Task: estimate the optB88-vdW result for Mo-site Re (ReMo) in tungsten molybdenum sulfide WMoS₄ (P3̄m1) (1 of 8 replaced) (remark: doubtful).
Answer: calculated max. energy gap near E_F 0.458 eV
Measurements on undoped WMoS4 (alloy, P63/mmc) find a band gap of 1.4 eV (photoluminescence at ambient conditions).

Q: What does DFT-LDA give for the lead cadmium tin telluride Pb₄CdSnTe₆ (P3̄m1)?
A: The calculated max. energy gap near E_F is 0.480 eV and the calculated energy separation between the highest filled and lowest empty states is 0.480 eV.

Task: estimate the PBE0@PBE result for InGaAl2P4 (P-4m2).
Answer: calculated max. energy gap near E_F 2.930 eV and calculated energy separation between the highest filled and lowest empty states 2.930 eV

Q: What does GGA-PBE give for neutral interstitial S (Sᵢ) in hafnium zirconium sulfide HfZr₂S₆ (P3̄m1) (36-atom supercell)?
A: The calculated max. energy gap near E_F is 0.568 eV and the calculated energy separation between the highest filled and lowest empty states is 0.568 eV.